{"formula": "Ba3 Cl4 F4 Pb1", "sg": "P4mm", "xc": "rev-vdW-DF2", "density [g/cm³]": 5.17, "energy above competing phases [meV/atom]": 7}
{"formula": "rock-salt strontium oxide", "xc": "r2SCAN0", "remark": "without LO-TO splitting", "highest zone-center phonon [cm⁻¹]": 224, "observed": "highest zone-centre phonon = 224.2 cm⁻¹ (TO mode)"}